First-principles data

formula & space group & system & functional & remark & highest-frequency Γ mode without LO–TO splitting [cm⁻¹] & experiment \\
\hline
ordered HfTiGe$_{0.5}$Si$_{0.5}$ & #99 & - & HSE06 & without LO-TO splitting & 364 & - \\
SnGe$_4$C & #156 & - & PET-MAD-S 1.6 (machine-learned potential) & without LO-TO splitting & 623 & - \\
ordered In$_{0.2}$Ga$_{0.4}$Al$_{0.4}$Sb & #119 & - & PET-OMat-S (machine-learned potential) & without LO-TO splitting & 323 & - \\
SrAg$_2$Se$_2$ & #164 & using the SrAg$_2$S$_2$ cell parameters & HSE06 & without LO-TO splitting & 184 & - \\
Pd$_3$Hg & #139 & using the Pd$_3$In cell parameters & r²SCAN & without LO-TO splitting & 195 & - \\
AuLi$_4$ & #139 & using the AuMg$_4$ cell parameters & PBEsol & without LO-TO splitting & 363 & - \\
CsRbAuCl & F-43m & - & r²SCAN & without LO-TO splitting & 90 & - \\
SrCdCu4O6 & Pmm2 & +3.6% biaxial strain in the (001) plane, other dimensions held & MACE-MPA-0 (machine-learned potential) & without LO-TO splitting & 518 & - \\
CaNi$_3$B & #99 & using the CaPt$_3$B cell parameters & HSEsol & doubtful: a control may not isolate what it is meant to, or may not be quite as described; without LO-TO splitting & 435 & - \\
MgGeP$_2$O$_8$ & #12 & - & PBEsol & without LO-TO splitting & 1221 & - \\
BaLaCu$_4$ & #191 & - & SG4 & without LO-TO splitting & 173 & - \\
ZrRuFeSn & #216 & - & PBEsol & without LO-TO splitting & 225 & - \\
Ni$_8$Sn & #139 & ε$_{biax}$ = +3% in the (001) plane, all other strains zero & PBEsol & without LO-TO splitting & 244 & - \\
ScNi2Ge2 & I4/mmm & - & PBEsol & without LO-TO splitting & 285 & - \\
cassiterite (tin dioxide) & - & -0.8% uniaxial strain parallel to [110] & PBEsol & without LO-TO splitting & 742 & unstrained SnO2 (rutile, P42/mnm): highest zone-centre phonon 782 cm⁻¹ (single crystal, B2g) \\
BaO (barium oxide) & #216 & - & r²SCAN & without LO-TO splitting & 263 & BaO (Fm-3m): highest zone-centre phonon 146 cm⁻¹ (infrared TO mode) \\